Simulation summary

r2SCAN gives inverse spinel Mg2TiO4 [Imma] an energy relative to the Fd-3m phase of 21.41 meV/atom. PET-OMat-S+D3(BJ) (machine-learned potential) gives CsLaTe2 [R3m, no. 160] (remark: without LO-TO splitting) a highest optical phonon frequency at Γ of 141 cm^-1. PBEsol predicts that MgPd2Ga [P4/mmm, no. 123] has a volumetric mass density of 8.652 g/cm^3, an average nearest-neighbour interatomic distance of 2.687 Å, an a of 4.162 Å, a c of 3.400 Å and an average nearest-neighbor distance at the 12-coordinate Pd site of 2.772 Å. AM05 gives RuO2 (ruthenium oxide) [P4_2/mnm, no. 136] (+1% uniaxial strain along [100]) a DOS within ~0.2 eV of E_F of 0.589 states/eV per atom, an energy relative to the unstrained structure of 0.242 meV/atom and a σ_uniaxial (tensile > 0) of 0.813 GPa. MACE-MPA-0 (machine-learned potential) predicts that Zr2PdAuCu2In2 [P-4m2] has a formation energy from the elements of -0.41 eV per atom. PBEsol+DMFT predicts that Nb3TiC2Ge2 [P3m1, no. 156] has a largest local d moment surviving at long times in the paramagnet of 0.117 μB, a largest instantaneous d-shell moment m_inst of 1.696 μB and a quasiparticle mass renormalization of 1.085. HISS predicts that PtCu2Al [Pmm2, no. 25] has a calculated electronic band gap of 0.00 eV. As measured, MgZn2O3 (alloy, P63mc) has a band gap of 3.99 eV (film, optical transmission). HSE12s gives MgZn2O3 [I-4m2, no. 119] (-2.25% biaxial strain in the (110) plane, other dimensions held) a calculated minimum vertical band gap of 3.707 eV. r2SCAN0 gives ordered Cd0.75Hg0.25S0.5Te0.5 [P3m1, no. 156] (at 6 GPa) a calculated minimum vertical band gap of 1.498 eV. PBEsol predicts that La2BiSb [P4/mmm, no. 123] has a C33 of 139.5 GPa, a C44 of 17.15 GPa, a Poisson's ratio (Hill) of 0.271, a v_L (polycrystal) of 3.591 km s⁻¹, a v_t (polycrystal) of 2.013 km s⁻¹ and an elastic-constant Debye temperature T_D of 205.1 K. r2SCAN gives InGa2BAs4 [R3m, no. 160] (-1.6% biaxial strain in the (0001) plane) an a of 3.877 Å, a c of 39.35 Å, a volumetric mass density of 5.492 g/cm^3, an average nearest-neighbour interatomic distance of 2.324 Å, a shortest center-to-vertex distance in the In coordination polyhedron of 2.526 Å and a longest center-to-vertex distance in the In coordination polyhedron of 2.606 Å. TM predicts that CaZrN2 [R-3m, no. 166] (at 12 GPa) has a calculated electronic band gap of 0.38 eV. MS-B86bl predicts that ordered Hg0.5Zn0.5Te [R3m, no. 160] has a volume per atom of 32.1 Å³/atom. r2SCAN predicts that ordered InSb0.25P0.75 [Cm, no. 8] has a volumetric mass density of 5.006 g/cm^3, an average nearest-neighbour interatomic distance of 2.595 Å, an a of 15.90 Å, a b lattice parameter of 4.282 Å, a c of 7.411 Å and a β (conventional cell) of 117.7 degrees. Experiment gives SrCuO2 (Cmcm) an optical gap of 1.42 eV (roughly, for light polarised along the Cu–O chains, at 300 K, by optical absorption and photoreflectance, on a single crystal). LDA predicts that SrCuO2 [Cmcm, no. 63] (-1% biaxial strain in the (010) plane) (remark: doubtful: a missing or small moment may come from starting with too little spin, or none) has a calculated electronic band gap of 0.00 eV. PBEsol gives Pd4AuAl [P-1, no. 2] a DOS within ~0.4 eV of E_F of 0.631 states/eV per atom and a maximum zone-centre phonon frequency ω_max of the modelled cell of 240.1 cm^-1. SCAN+rVV10 predicts that Cs2WO2F4 [C2/m, no. 12] has a volume per atom of 18.3 Å³/atom. PBEsol gives InAl2P2Sb [I-4m2] a calculated electronic band gap of 0.87 eV. PBEsol predicts that ordered Sn0.75Si0.25S2 [P-4, no. 81] has a volume per atom of 26.0 Å³/atom. As measured, unstrained PbTiO3 (perovskite, P4mm) has a static permittivity of 200 (approximate value). PBEsol predicts that tetragonal PbTiO3 [P4mm] (+2.25% shear strain between [001] and [100]) (remark: doubtful: two programs disagree under PBEsol) has a static dielectric constant ε_0 of 60.5. r2SCAN+rVV10 predicts that Ba2SrCaC4O12 [Pm] (remark: doubtful) has a CBM effective mass of 1.04 m0. rVV10 gives BaSrGe4Sb4 [P2/m] (remark: doubtful: differences from other cells or methods may come from unequal k-meshes, smearings or other settings; without LO-TO splitting) a highest optical phonon frequency at Γ of 171 cm^-1. vdW-DF2 predicts that ZnPSe [Pmn21] (on the lattice of CoPSe) has a DOS within ~0.2 eV of E_F of 0.375 states/eV per atom. r2SCAN gives NbRh3Ge2 [P4/mmm] (remark: without LO-TO splitting) a highest optical phonon frequency at Γ of 216 cm^-1. HSE06 predicts that Ca3Ag2Zn [P2/m, no. 10] has a calculated electronic band gap of 0.00 eV. MACE-MPA-0 (machine-learned potential) predicts that ordered Ba0.5Ca0.5AgSn [Imm2, no. 44] (remark: without LO-TO splitting) has a highest optical phonon frequency at Γ of 128 cm^-1. M05-2X predicts that BaAgSb [P6_3/mmc, no. 194] has a calculated minimum vertical band gap of 3.148 eV. PBEsol predicts that Rb4SeSO6 [P3m1, no. 156] has a formation energy from the elements of -1.64 eV per atom. N12 predicts that Ir3Ru [Pm-3m, no. 221] has a DOS within ~0.2 eV of E_F of 0.963 states/eV per atom, a Drude plasma energy ħω_p averaged over directions of 9.861 eV and a (ρλ)_avg over directions of 3.920 10⁻¹⁶ Ω m². RPA@r2SCAN predicts that V2Ni [Fmmm] has a formation energy from the elements of -0.12 eV per atom. PBEsol predicts that Sr4S2BrCl3 [Cm] (remark: without LO-TO splitting) has a highest optical phonon frequency at Γ of 230 cm^-1. LDA gives AlVO4 (aluminum orthovanadate) [Cmcm, no. 63] a harmonic average of the effective mass of holes over crystal directions of 1.825 m0, a G_H of 72.57 GPa, a polycrystalline Young's modulus (Hill) of 181.3 GPa, a Poisson's ratio (Hill) of 0.249 and a v_L (polycrystal) of 7.613 km s⁻¹.